Calculated properties

| crystal | space group | case | theory | calculated Eg [eV] | observed |
|---|---|---|---|---|---|
| Ta₅TiFe₂ | P4̄m2 | - | HSE | 0.00 | - |
| PtTe₂ | P6₃mc | isolated sheet, 4-layer-thick film | HISS+SOC | 0.00 | PtTe2 (1T monolayer, P-3m1): band gap = 0.51 eV (monolayer, film, scanning tunneling spectroscopy) |